Calculated properties

Sn<sub>2</sub>SbVO<sub>6</sub> in Amm2 was studied in HSE06, where its calculated smallest valence-to-conduction band gap at the same k-point equals 2.210 eV.
Sc3Y2N5 in I4/mmm was studied in PBEsol, where its E<sub>f</sub> equals -1.95 eV atom⁻¹.
TiO<sub>2</sub> in Fd-3m (+2.4% (001) biaxial strain) was studied in Buckingham (force field), where its energy relative to the unstrained structure equals 2.543 meV per atom and its avg. in-plane stress (+ = tension) equals 0.675 GPa.
Within rSCAN, Ga<sub>2</sub>SiO<sub>5</sub> in Pnma is found to have an electron effective mass m* of 0.35 m₀.
Within r²SCAN, Sn<sub>3</sub>In in Fm-3m (+0.8% axial strain in the [111] direction) (remark: doubtful) is found to have an average Fermi velocity of 10.89 10⁵ m/s.
BiFePb<sub>2</sub>O<sub>6</sub> in Fm-3m (at p = 5 GPa) was studied in r²SCAN (remark: not the ground state), where its calculated VBM–CBM gap equals 0.00 eV.
SnZrBa<sub>2</sub>O<sub>6</sub> in P4/mmm was studied in PBEsol, where its lattice constant a equals 5.857 Å, its unit-cell parameter c equals 4.172 Å, its ρ equals 6.735 g/cm³, its average nearest-neighbor distance equals 2.242 Å, its min. Zr–1NN distance equals 2.079 Å and its maximum first-shell bond length around zirconium equals 2.086 Å.
Within PBE, PbFCl-type YOCl ([001]–[100] shear strain: +3.38%) is found to have an ε(0) of 20.0.
Within SevenNet-l3i5 (machine-learned potential), CrN in I4/mmm (+1% axial strain in the [001] direction) is found to have an energy relative to the unstrained structure of 0.076 meV per atom and a uniaxial stress (tension positive) of 0.268 GPa.
Within PBE, Mg<sub>2</sub>AgAu in Fm-3m is found to have a ρ of 8.089 g/cm³, an average nearest-neighbor distance of 2.867 Å, a lattice constant a of 6.621 Å and a ⟨d<sub>NN</sub>⟩ (Mg site, 8-fold coordination) of 2.867 Å.
GaScYN<sub>3</sub> in Cm (-2% (001) biaxial strain) was studied in PBEsol, where its maximum first-shell bond length around gallium equals 2.325 Å and its strain along the (001) plane normal equals 1.175 %.
ordered Al<sub>0.75</sub>Ga<sub>0.25</sub>P in P-43m (-0.75% axial strain in the [001] direction) was studied in HSE06@PBE, where its calculated smallest valence-to-conduction band gap at the same k-point equals 2.238 eV.
Within PBE, Si2CGe in Cm (-1.2% biaxial strain in the (010) plane) is found to have a cell volume per atom of 15.0 Å3/atom.
Ga<sub>2</sub>InScO<sub>6</sub> in R3 (-1.5% (0001) biaxial strain) was studied in HSEsol, where its calculated VBM–CBM gap equals 4.64 eV.
Within PBE, Ti4WCN4 in P3m1 is found to have a magnetic moment of 0.10 μB per atom.
A 2D slab of NbSSe (biaxial in-plane strain ε = +1.5%) was studied in SevenNet-0 (machine-learned potential), where its energy relative to the unstrained structure equals 4.991 meV per atom and its mean in-plane 2D stress (positive = tensile) equals 1.548 N/m.
Within PBEsol, ZrPtSi2 in Pmc21 (-2% uniaxial strain along [010]) is found to have a calculated VBM–CBM gap of 0.00 eV.
Within PBE, GeHf2O6 in C2 (+1.2% biaxial strain in the (100) plane) is found to have an electron effective mass m* of 0.64 m₀.
Ge2Sb2Te5 in Cm (+1.2% uniaxial strain along [010]) was studied in PBEsol, where its cell volume per atom equals 30.2 Å3/atom.
Within RPBE+D3, LaB6 in Pm-3m is found to have a cell volume per atom of 10.2 Å3/atom. Experiment gives LaB6 (Pm-3m) a volume of 10.26 Å³/atom (diffraction).
ordered Cd<sub>0.5</sub>Zn<sub>0.5</sub>WO<sub>4</sub> in P2 was studied in PBE, where its cell volume per atom equals 12.3 Å3/atom.
Within PBE, BaPbTi2O6 in P4/mmm is found to have a cell volume per atom of 12.8 Å3/atom.
AlSb in F-43m was studied in LDA, where its calculated VBM–CBM gap equals 1.11 eV. Experiment gives AlSb (F-43m) a band gap of 1.6 eV.
Within r²SCAN, Fe<sub>2</sub>HgO<sub>4</sub> in I4<sub>1</sub>/amd is found to have a calculated E<sub>g</sub> sampled on the k-grid (possibly larger than the full-zone gap, set to 0 when less than 0.1 eV) of 0.78 eV.
Within PBEsol, AlGaMgO<sub>4</sub> in Imma (+3% (001) biaxial strain) is found to have a maximum first-shell bond length around aluminum of 1.974 Å and a strain along the (001) plane normal of -3.628 %.
Within PBEsol, ordered Sn<sub>0.125</sub>Si<sub>0.875</sub>C in Cm (at p = 9 GPa) is found to have a cell volume per atom of 10.6 Å3/atom.
VTaO<sub>5</sub> in P2/m was studied in PBEsol, where its cell volume per atom equals 12.5 Å3/atom. As measured, VTaO5 (Pnma) has a volume of 16.19 Å³/atom (diffraction).
ordered Ge<sub>0.375</sub>Si<sub>0.625</sub> in Amm2 was studied in PBEsol, where its cell volume per atom equals 21.1 Å3/atom.
TeMoO<sub>6</sub> in P4mm was studied in PBE, where its Hill shear modulus equals 103.5 GPa, its Young's modulus E in the Hill approximation equals 256.2 GPa, its c<sub>11</sub> equals 324.3 GPa, its c<sub>12</sub> equals 183.5 GPa, its c<sub>13</sub> equals 35.31 GPa and its c<sub>33</sub> equals 325.4 GPa.
CrTiCN in P4/mmm was studied in MACE-MPA-0 (machine-learned potential) (remark: not the ground state), where its c<sub>44</sub> equals 101.2 GPa, its Poisson's ratio (Hill) equals 0.260, its speed of sound (longitudinal, polycrystalline) equals 7.837 km/s, its isotropic aggregate V<sub>S</sub> equals 4.462 km/s and its Debye temperature Θ<sub>D</sub> from the average sound velocity equals 711.5 K.
t-Se was studied in PET-MAD-S 1.6+D3(BJ) (machine-learned potential), where its cell volume per atom equals 27.6 Å3/atom. Measurements on Se (P3121) find a volume of 26.10 Å³/atom (diffraction).
Al<sub>5</sub>CuPt<sub>2</sub>IrCo in Pm was studied in PBEsol, where its ρ equals 10.54 g/cm³, its average nearest-neighbor distance equals 2.537 Å, its lattice constant a equals 6.659 Å, its cell length b equals 2.964 Å, its unit-cell parameter c equals 6.706 Å and its interaxial angle β in the conventional cell equals 90.44 °.